Calculated properties

According to r²SCAN shifted to the HSE06 gap, ordered Ba0.5Sr0.5F2 (#141) has a static refractive index n(0) of 1.49, an ε∞ of 2.21, a RI at 589 nm of 1.49, an optical anisotropy Δn in the long-wavelength limit of 0.001, a Δn(589 nm) of 0.002 and an Abbe number (νd) of 97.

At the r2SCAN level, K3Tl(SeO4)2 (#164) shows a basal-plane hole effective mass of 2.6 mₑ and a hole effective mass along the c axis of 14 mₑ.

According to HSE06, ScNbO4 (scandium niobate) (#30) has a calculated min. direct gap of 4.92 eV and a calculated Eg (with SOC) of 4.91 eV. Experimentally, ScNbO4 (monoclinic wolframite-type, P2/c) has a band gap of 4.8 eV (powder, UV-vis diffuse reflectance).

At the r²SCAN+rVV10 level, C14H10FNO2 (#4) shows a valence-band separation Ev1 − Ev2 of 0.00 eV.

At the r²SCAN+rVV10 level, C11H9ClN2 (P-1) shows an elastic constant C24 of -1.0 GPa, an elastic constant C25 of 0.9 GPa, an elastic constant C26 of -3.1 GPa, an elastic constant C34 of -4.0 GPa, an elastic constant C35 of 0.2 GPa and an elastic constant C36 of 0.2 GPa.

According to r2SCAN, Sr2IrAu3Ga4 (#115) has a plasma frequency of 4.03 eV, a root-mean-square Fermi velocity of 5.27 ×10⁵ m/s, a ρλ of 17.3 ×10⁻¹⁶ Ω m², a min. plasma freq. of 1.36 eV, a Drude plasma energy (maximum over directions) of 4.84 eV and a figure of merit ρλ along the optimal transport axis of 12.1 ×10⁻¹⁶ Ω m².

According to r2SCAN, La2Cu3GaAl4 (#115) has a mean Bader charge on lanthanum atoms of 1.44 e, a mean Bader charge on copper atoms of -1.73 e, a mean Bader charge on gallium atoms of -1.35 e and a mean Bader charge on aluminum atoms of 0.91 e.

According to HSE06, K2TiF6 (potassium hexafluorotitanate) (#225) has a calculated min. direct gap of 7.29 eV and a calculated Eg (with SOC) of 7.28 eV.

At the r2SCAN level, Ba3LaAg4 (Pm) shows an elastic constant C44 of 12.5 GPa, an elastic constant C55 of 11.3 GPa, an elastic constant C66 of 13.9 GPa, an elastic constant C15 of 0.8 GPa, an elastic constant C25 of 1.5 GPa and an elastic constant C35 of 0.3 GPa.

At the r²SCAN shifted to the HSE06 gap level, Zn3Al2SeS5 (#146) shows a photon energy hν at the 1 per micron onset of direct absorption of 3.65 eV, a calculated optical absorption onset relative to Eg of 0.21 eV, a photon energy hν at the 10 per micron onset of direct absorption of 4.52 eV, a direct absorption coefficient at 589 nm of 0.00 per μm and a theoretical maximum power conversion efficiency of a 0.5 μm thick solar cell from direct absorption of 0.9 %.

At the r²SCAN + SOC level, ScNiAs (#216) shows a spin-orbit split-off energy of 0.084 eV, a spin splitting of the valence band of 0.00 meV, a spin splitting of the conduction band of 0.00 meV and a linear spin-splitting coefficient of the conduction band of 0.06 eV Å.

At the r2SCAN level, Ti8Nb2Rh (#12) shows a plasma frequency of 2.38 eV, a root-mean-square Fermi velocity of 1.94 ×10⁵ m/s, a ρλ of 18.7 ×10⁻¹⁶ Ω m², a min. plasma freq. of 2.06 eV, a Drude plasma energy (maximum over directions) of 2.60 eV and a figure of merit ρλ along the optimal transport axis of 16.3 ×10⁻¹⁶ Ω m².